Computed values

Formula	Symmetry	System	Method	Remark	Result	expt.
2H-WSe2	P63/mmc	+1% biaxial strain in the (0001) plane	PBE+D3(BJ)	-	lattice constant a 3.314 Å; lattice constant c 12.74 Å; density 9.370 g/cm³; mean distance to the nearest neighbour 2.542 Å; shortest distance from W to its first shell of neighbours 2.542 Å; longest distance from W to its first shell of neighbours 2.542 Å	unstrained WSe2 (2H, P63/mmc): a = 3.286 Å; unstrained WSe2 (hexagonal, P63/mmc): density = 9.2 g/cm³ (298 K)
NbWS4	-	freestanding sheet, at the lattice parameters of NbWSe4	GGA-PBEsol	-	work function 6.05 eV	-
monoclinic La4YLuO9	#8	biaxially strained by +0.5% in the (100) plane	GGA-PBEsol	-	longest distance from Y to its first shell of neighbours 2.243 Å; strain normal to the (100) plane -0.566 %	-
CdMg3S3Te	P3m1	+2% biaxial strain in the (0001) plane	GW (G₀W₀@PBE)	-	computed smallest direct gap 2.343 eV	-
orthorhombic Al3BSb2As2	#25	-	DFT-LDA	doubtful: so small a gap may close between the k-points	computed band gap 0.08 eV	-
Mn3Cr3O8	R-3m	-	GGA-PBEsol	not the ground state	magnetic moment 1.64 μB per atom	-
TiSi	Cmmm	+3% biaxial strain in the (001) plane, other dimensions held	GGA-PBE	-	density of states within about 0.2 eV of the Fermi level 0.620 states/eV per atom; energy relative to the unstrained cell 20.52 meV/atom; mean in-plane stress, positive in tension 7.365 GPa	-
orthorhombic silver aluminate	-	biaxially strained by -1.2% in the (010) plane	GGA-PBEsol	-	longest distance from Ag to its first shell of neighbours 2.466 Å; strain normal to the (010) plane 1.376 %	-
rhombohedral dititanium carbide (Ti2C)	#166	-1.5% biaxial (10-10) strain at constant perpendicular cell length	MACE-MPA-0 (machine-learned potential)	-	energy relative to the unstrained cell 6.554 meV/atom; mean in-plane stress, positive in tension -5.521 GPa	-
BiTaSe4	P-6m2	-	rev-vdW-DF2	-	density of states within about 0.2 eV of the Fermi level 0.754 states/eV per atom	-
fcc copper	-	-	PET-OMAD-S (machine-learned potential)	-	volume 11.3 Å³ per atom	volume = 11.60 Å³/atom (diffraction)
RuCo2Ni	P3m1	-	MACE-MPA-0 (machine-learned potential)	-	formation energy 0.12 eV per atom	-
hexagonal ordered Hg0.5Zn0.5S	#186	-	PET-OMAD-S+D3(BJ) (machine-learned potential)	-	volume 21.4 Å³ per atom	-
rutile-type calcium bromide	#136	uniaxial strain ε = -1% along [110]	MACE-MPA-0 (machine-learned potential)	-	energy relative to the unstrained cell 0.439 meV/atom; uniaxial stress, positive in tension -0.409 GPa	-
tetragonal ordered Ba0.5Sr0.5TiO3	#123	uniaxial strain ε = +0.75% along [001]	GGA-PBE	-	lowest optical phonon at the zone centre (negative if imaginary) -215.4 cm⁻¹; mean electronic relative permittivity 6.552; long-wavelength refractive index (mean over directions) 2.560	Ba0.5Sr0.5TiO3 (alloy, Pm-3m): electronic permittivity = 5.48 (298 K, square of refractive index, film deposited at 50% OMR, refractive index squared), refractive index = 1.97 (film, at 800 nm)
monoclinic IrCoNi2Si4	#6	biaxially strained by +2.4% in the (001) plane	WC	-	density of states within about 0.2 eV of the Fermi level 0.348 states/eV per atom	-